BrCdS2Sb [C2/m], Al incorporated on the Cd sublattice (next to 4 Br and 2 S), substitution level 1/6 by WC (remark: doubtful: it includes the strain energy of another functional's geometry) => substitution energy -0.20 eV
γ-O7Si2Y2, Zr incorporated on the Y sublattice, 12.5% Zr substitution by HSE06@PBE => calculated widest gap near the Fermi level 5.441 eV, calculated gap between filled and empty levels 1.347 eV, net spin moment of the cell 1 μB, largest spin moment on one atom 0.570 μB
C2TaY(11-20) slab [R-3m], film thickness 8.1 Å by RPBE => work function 3.22 eV
ordered Mg0.5Zn0.5O(10-10) slab [R-3m], film thickness 5.3 Å by HSE06@PBE => electron affinity 3.58 eV
Si2TiV [Pmmm], W incorporated on the vanadium sublattice, 25% W substitution by PBEsol => density of states within about 0.4 eV of the Fermi level 0.661 states/eV per atom
W3Ge2Si4 [C2/m] by r2SCAN => density of states within about 0.4 eV of the Fermi level 0.128 states/eV per atom
Co2Mn(0001) slab [P-3m1], film thickness 5.9 Å by WC (remark: doubtful: it includes the strain energy of another functional's geometry) => surface energy 2.50 J/m2
Ge2IrNiPd2(001) slab [P-4m2], film thickness 12.9 Å by PBEsol (remark: doubtful: it includes the strain energy of another functional's geometry) => surface energy 1.39 J/m2
Au2S3(010) slab [Fdd2], film thickness 7.2 Å by PBE => calculated band gap 0.40 eV
CMo2N4SiTa4 [Imm2] by PBE => volume 12.5 Å³/atom
bcc Mo(001) slab, film thickness 6.3 Å by PBEsol => density of states within about 0.2 eV of the Fermi level 1.444 states/eV per atom
ZrSnS4 [P2/m], sheet, 1 layer by LDA (remark: doubtful: it includes the strain energy of another functional's geometry) => energy of formation -0.99 eV/atom
ordered Ga0.25In0.75As(11-20) slab [R3m], film thickness 10.8 Å by r2SCAN => electron affinity 4.19 eV
NaCl-type BiY(001) slab, film thickness 19.0 Å by PBE => surface energy 0.47 J/m2
α-N4Si3 [P31c], Ce incorporated on the Si sublattice (site 2 of 2), substitution level 1/12 by LDA => lattice constant a 7.961 Å, lattice constant c 5.635 Å, mean distance from the doped site to its 4 nearest neighbours 2.144 Å, change in volume per atom 5.917 %
AlN4Sc2Y [R3m], neutral vacancy on the Al sublattice, 32-atom simulation cell by LDA (remark: doubtful) => net spin moment of the cell 0.263 μB, largest spin moment on one atom 0.040 μB
Os(10-10) slab [P63/mmc], film thickness 9.4 Å by r2SCAN => density of states within about 0.2 eV of the Fermi level 0.924 states/eV per atom
Li3NbS4 [P-43m], Ga incorporated on the Li sublattice, 4.17% Ga substitution by HSE06@PBE => calculated gap between filled and empty levels 2.107 eV
AlAuO12Sb4 [P2/m], neutral Al on the Sb site (site 1 of 2), vs. pure elements, 36 atoms/cell by PBE (remark: doubtful) => defect formation energy -3.93 eV
Mo3Si [Fm-3m], In incorporated on the Si sublattice, substitution level 1/8 by PBE => substitution energy 2.11 eV
tetragonal O4PbW(001) slab, film thickness 11.9 Å by r2SCAN => electron affinity 3.86 eV
Cu2Sb-type MnAlGe [P4/nmm] by rVV10 => density of states within about 0.2 eV of the Fermi level 0.488 states/eV per atom, spin polarisation near the Fermi level -55.67 %, largest spin moment on one atom 1.729 μB; vs measured: ordered moment 1.4 μB (powder, for Mn, neutron diffraction)
ordered In0.75Ga0.25As0.5Sb0.5(010) slab [Cm], film thickness 8.8 Å by optB88-vdW => ionization energy 4.78 eV
Hf3ZrAl12 [Amm2] by MACE-MPA-0 (machine-learned potential) => energy of formation -0.41 eV/atom
PtPdSi2 [Pmc21], (010) surface, 18.2 Å film by PBE => mean distance to the nearest neighbour 2.426 Å, distance between the film's outermost nuclei 17.02 Å, shortest distance between two atoms 2.386 Å
ordered GaSe0.5S0.5 [P-3m1], 2D slab, 3 ML by PET-OMat-S+D3(BJ) (machine-learned potential) => cleavage energy 0.31 J/m2
ordered AlP0.5Sb0.5 [R3m] by PET-MAD-S 1.6+D3(BJ) (machine-learned potential) => volume 24.4 Å³/atom
H2KN(100) slab [P42/ncm], film thickness 7.4 Å by r2SCAN => surface energy 0.16 J/m2
IrRu(11-20) slab [R-3m], film thickness 4.1 Å by PBE => density of states within about 0.2 eV of the Fermi level 1.195 states/eV per atom
AlAs2Ga2Sb(100) slab [I-4m2], film thickness 4.2 Å by PBE => surface energy 0.45 J/m2
Ge3Si2Sn(11-20) slab [P3m1], slab thickness 6.2 Å, H-passivated by LDA => electron affinity 3.46 eV
GeSb2Te4 [R-3m], neutral Ge vacancy, 28-atom cell, from the pure elements by PBE (remark: doubtful) => defect formation energy 0.61 eV